At the PET-OMat-S (machine-learned potential) level, TiSi2C3 (space group P3m1, No. 156) shows a volume of 11.4 Å3/atom.
At the DFT-LDA level, fcc Rh (at p = 3 GPa) shows an electronic DOS in a window of about ±0.2 eV centered on the Fermi energy of 1.203 states/eV per atom and a Fermi velocity averaged over the Fermi surface of 6.490 10⁵ m/s.
According to PBE+D3, AuCu3-type LaPb3 has a volume of 30.0 Å3/atom. When it is measured, the volume is 29.52 Å³/atom (diffraction).
At the DFT (PBE) level, CoSi3P3 (space group P2_1, No. 4) shows an a of 5.925 Å, a b-axis length of 5.724 Å, a c of 12.79 Å and a cell angle beta (conventional cell) of 90.10 deg. Experiment gives CoSi3P3 (P21) a = 5.899, b = 5.703, c = 12.736 Å (single crystal, single-crystal X-ray diffraction, on the paper's own axes).